First-principles data

With DFT-PBEsol, we obtain for Fe3Co (P2/m, No. 10) a total magnetic moment per atom of 2.29 μ_B/atom. Measurements on Fe3Co (phase not stated) find a saturation moment per atom of 2.5 μB (approximate peak value of Fe-Co alloys near this composition).
With revTPSS, we obtain for hcp Hf (P6_3/mmc, No. 194) an electronic density of states near the Fermi level (within about 0.2 eV) of 0.790 states/eV per atom.
With DFT-PBEsol, we obtain for Ta2PdSb3 (P-4m2, No. 115) (constrained to the Hf2PdSb3 lattice) an electronic density of states near the Fermi level (within about 0.2 eV) of 0.719 states/eV per atom, a Hill-averaged shear modulus GH of 48.42 GPa, a Young's modulus E in the Hill approximation of 125.2 GPa, a single-crystal elastic constant C11 of 138.0 GPa, a single-crystal elastic constant C12 of 82.93 GPa and a single-crystal elastic constant C13 of 70.91 GPa.
With DFT-HSE06, we obtain for In2PbFeCl6 (R-3, No. 148) (-0.8% strain applied along the [11-20] axis) a largest single-site spin moment (m_max) of 3.621 μB.
Calculations on CuAl2 (I4/mmm) with DFT (LDA) yield an atomic volume of 13.8 Å³/atom. Experimentally, CuAl2 (I4/mcm) has a volume of 14.96 Å³/atom (diffraction).
With DFT-r2SCAN, we obtain for VIrGe (P-42m, No. 111) (constrained to the TaIrGe lattice) (remark: doubtful: the gap is so narrow that the bands may be crossed or inverted) a calculated Eg of 0.04 eV.
With optB86b-vdW, we obtain for Pd2SeS3 (P2_1, No. 4) an electronic density of states near the Fermi level (within about 0.4 eV) of 0.163 states/eV per atom.
Calculations on Sc2CuInO5 (P3m1, No. 156) with DFT-PBEsol (remark: doubtful: it includes the strain energy of another functional's geometry) yield a formation energy per atom of -2.34 eV/atom.
With DFT-HSE06, we obtain for Ba2TlO3F (P4/nmm) a formation energy per atom of -2.26 eV/atom.
With HSE06+D3, we obtain for HgF (I4/mmm, No. 139) (0.5 GPa) a calculated lowest direct bandgap of 3.646 eV.
Calculations on Hf6VSb2 (P-62m, No. 189) with MACE-MPA-0 (machine-learned potential) yield a formation energy per atom of -0.33 eV/atom.
With DFT-r2SCAN, we obtain for Sr2CaCoS6 (P2_1/c, No. 14) a Hill-averaged shear modulus GH of 25.47 GPa, a Young's modulus E in the Hill approximation of 66.37 GPa, a largest single-site spin moment (m_max) of 1.095 μB, a Hill-averaged Poisson ratio of 0.303, a speed of sound (longitudinal, polycrystalline) of 5.074 km/s and a transverse elastic wave velocity in the polycrystal of 2.699 km/s.
With rVV10, we obtain for TiSn3SSe7 (P3m1) (-0.75% biaxial strain in the (0001) plane) an E_strain of 1.014 meV per atom and an average in-plane stress (σxx + σyy)/2 (tensile > 0) of -0.859 GPa.
Calculations on AuInO2 (R-3m) with SevenNet-l3i5 (machine-learned potential) yield a formation energy per atom of -0.99 eV/atom.
Calculations on CoPd2Zn (P4mm, No. 99) ((001) in-plane biaxial strain of +1.5%) with DFT-HSE06 yield a total magnetic moment per atom of 0.59 μ_B/atom.
With HSE06+BSE, we obtain for RbLiMoO4 (P31c, No. 159) (constrained to the RbLiCrO4 lattice) a binding energy Eb of the lowest-energy direct exciton of 2.986 eV, an EX (lowest bright state) of 3.563 eV and a refractive index n at 589 nm with electron-hole interaction of 1.760.